[r2SCAN] Ruddlesden-Popper Sr3Fe2O6 (I4/mmm) (remark: not the ground state): lattice parameter a = 3.893 Å, lattice parameter c = 19.96 Å, density ρ = 5.166 g/cc, average nearest-neighbor distance = 2.090 Å, shortest interatomic distance = 1.894 Å
[PBEsol] Ti4TaRu(110) slab (C2/m), 11.6 Å film: near-Fermi-level density of states (DOS, window half-width ≈ 0.2 eV) = 1.294 states/eV per atom
[r2SCAN] RuIrCo4(010) slab (Amm2), 6.5 Å film: near-Fermi-level density of states (DOS, window half-width ≈ 0.2 eV) = 0.858 states/eV per atom, electron spin polarization in an energy window around EF = -33.13 %, highest spin magnetic moment among all atomic sites = 2.084 μ_B
[HSE06] Sc3InAl2N6 (Pmmm), neutral N_i, 48-atom cell: theoretical widest gap in the density of states around EF = 1.496 eV, theoretical energy separation between the highest filled and lowest empty states = 1.496 eV, net spin magnetisation per cell = 1 μ_B, highest spin magnetic moment among all atomic sites = 0.219 μ_B
[rVV10] Ti4AuZn (P4/mmm), Nb_Ti (next to 8 Ti and 4 Zn), 1 in 16: near-Fermi-level density of states (DOS, window half-width ≈ 0.4 eV) = 0.853 states/eV per atom
[r2SCAN] rock-salt TiC (Fm-3m), Cr substituting for Ti, 12.5% Cr: near-Fermi-level density of states (DOS, window half-width ≈ 0.4 eV) = 0.288 states/eV per atom, electron spin polarization in an energy window around EF = 55.61 %, net spin magnetisation per cell = 2.084 μ_B, highest spin magnetic moment among all atomic sites = 1.765 μ_B
[HSE06] BaCu3S3 (R-3): near-Fermi-level density of states (DOS, window half-width ≈ 0.4 eV) = 0.492 states/eV per atom
[HSE06] ordered Mg0.4Cd0.6S0.2Se0.8(11-20) slab (R3m), 8.4 Å film: IP = 6.5 eV
[HLE16] NaNiSO4F (C2/c) (remark: not the ground state): highest spin magnetic moment among all atomic sites = 1.604 μ_B
[PBEsol] BaMgAu2Ga (I-4m2), neutral Vac_Au, 25-atom cell: near-Fermi-level density of states (DOS, window half-width ≈ 0.4 eV) = 0.544 states/eV per atom
[r2SCAN] Ca2Ru2O7 (I4_1/amd), As_Ru, 1 in 8: lattice parameter a = 7.166 Å, lattice parameter c = 10.13 Å, ⟨d⟩ from the doped site to its 6 NNs = 1.858 Å, relative change in volume per atom = -0.864 %
[HSE06] NaAgIn2Te4 (I-42m), (100) surface, 16.0 Å film: surface energy γ = 0.5 J m-2
[OFR2] rhombohedral Bi, Rh_Bi, 1 in 32 (remark: doubtful): near-Fermi-level density of states (DOS, window half-width ≈ 0.4 eV) = 0.285 states/eV per atom
[optB88-vdW] Cd6HgSe7 (R3m), Zn_Cd (site 4 of 6), 1 in 18 (remark: doubtful: it includes the strain energy of another functional's geometry): energy of substitution = 0.0 eV
[evGW0@r2SCAN] CdZn3S2Se2 (Pm): theoretical widest gap in the density of states around EF = 2.571 eV, theoretical energy separation between the highest filled and lowest empty states = 2.571 eV
[BLYP] Mg3N2 (Ia-3), W substituting for Mg, 1 in 24: theoretical widest gap in the density of states around EF = 1.264 eV, theoretical energy separation between the highest filled and lowest empty states = 0.041 eV; vs measured: undoped Mg3N2 (Ia-3): band gap 2.8 eV